Within MACE-MPA-0 (machine-learned potential), GeSc2SeTe3(010) surface [#44] (thickness t = 5.7 Å) is found to have a γ_surf of 0.15 J/m². As measured, bulk GeP (C2/m) has a band gap of 0.9 eV. Within HSE06@PBE, a two-dimensional crystal of GeP [#12] (3 ML) is found to have a theoretical smallest valence-to-conduction band gap at the same k-point of 1.265 eV. The (11-20) surface of In3PAs2 [P3m1] (8.5 Å film) was studied in r²SCAN+rVV10, where its electron affinity equals 3.94 eV. Within MEAM (force field), CoNi2Al3 [#11] (remark: doubtful: it relaxed to a cell whose proportions differ from the given one's by over 8%) is found to have an arithmetic mean of the Voigt and Reuss shear moduli of 70.38 GPa and a Young's modulus (Voigt–Reuss–Hill average) of 183.3 GPa. Within DFT-PBE, ordered Sc0.6Al0.4N [#12] is found to have a bulk modulus B of 209 GPa. SnPbSeS [#119] was studied in DFT (r2SCAN) (remark: doubtful: it includes the strain energy of another functional's geometry), where its heat of formation equals -0.52 eV per atom. Cd3SSeTe(010) surface [#8] (thickness t = 8.7 Å) was studied in HSE06@PBE, where its theoretical smallest valence-to-conduction band gap at the same k-point equals 2.286 eV. Within DFT-PBEsol, a neutral Hf-on-Nb antisite (site 2 of 2) in Hf3ZrNb4N8 [P-6m2] (32-atom cell) is found to have a DOS within ~0.4 eV of EF of 0.353 states/eV per atom. In6Se5S [Cm] was studied in PBE+D3(BJ), where its volume equals 28.8 A^3/atom. Within DFT-PBE, a Ta substitutional on Zr in t-ZrO2 (25% Ta doping) is found to have a cell spin magnetic moment of 0.952 Bohr magnetons. LaBC [I4mm] was studied in DFT-PBEsol, where its DOS within ~0.4 eV of EF equals 0.475 states/eV per atom. MoSiC2(11-20) surface [#186] (thickness t = 4.7 Å) was studied in optB88-vdW, where its DOS within ~0.2 eV of EF equals 0.398 states/eV per atom. Within hybrid DFT (HSE06), ordered In0.4Ga0.4Al0.2Sb [#160] is found to have a theoretical smallest valence-to-conduction band gap at the same k-point of 0.259 eV. monoclinic Ag2CO3(001) surface (thickness t = 4.9 Å) was studied in DFT-PBEsol, where its γ_surf equals 0.40 J/m². As measured, ScN (Fm-3m) has a volume of 11.39 Å³/atom (diffraction). rocksalt ScN [#225] was studied in DFT (r2SCAN), where its volume equals 11.5 A^3/atom. ZrSnS4 [#74] was studied in DFT (r2SCAN), where its heat of formation equals -1.10 eV per atom. Within optB88-vdW, a two-dimensional crystal of NbSe2 (remark: doubtful) is found to have a DOS within ~0.4 eV of EF of 0.701 states/eV per atom. A neutral In-on-Al antisite (site 2 of 3) in In2Al3As5 [Cm] (30-atom cell) was studied in DFT-PBEsol, where its theoretical largest spacing between adjacent energy levels near the Fermi level equals 0.643 eV and its theoretical HOMO-LUMO energy gap ΔEHL equals 0.643 eV. Within SevenNet-l3i5+D3(BJ) (machine-learned potential), neutral antisite Al on the As sublattice in ordered AlAs0.5P0.5 [#115] (32-site supercell, all Δμ = 0 relative to the elemental phases) is found to have a ΔEf of 3.22 eV. Experiment gives WO3 (P6/mmm) a = 7.298, c = 3.899 Å (diffraction). Experiment gives WO3 (P21/c) a density of 7.16 g/cm³. hexagonal WO3 [#191] was studied in DFT-PBE, where its unit-cell parameter a equals 7.442 angstrom, its cell length c equals 3.826 angstrom, its ρ_calc equals 6.293 g/cm^3, its mean NN distance equals 1.915 angstrom and its average bond length from W to its 6 closest atoms equals 1.915 angstrom. Within r²SCAN+rVV10, ScGeBiTe4 [#160] is found to have a unit-cell parameter a of 4.241 angstrom, a cell length c of 41.36 angstrom, a ρ_calc of 6.473 g/cm^3, a mean NN distance of 2.950 angstrom and an average layer spacing d_avg of 13.79 angstrom. ScAlO3 perovskite(001) surface [#62] (thickness t = 9.9 Å) was studied in MS2 (remark: doubtful: it includes the strain energy of another functional's geometry), where its γ_surf equals 1.94 J/m². Within hybrid DFT (HSE06), K4BePAs(11-20) surface [#160] (thickness t = 8.5 Å) is found to have a theoretical electronic band gap of 0.71 eV. Within DFT-PBE, the (010) surface of CuTe2Br [P21/c] (9.6 Å film) is found to have a γ_surf of 0.25 J/m².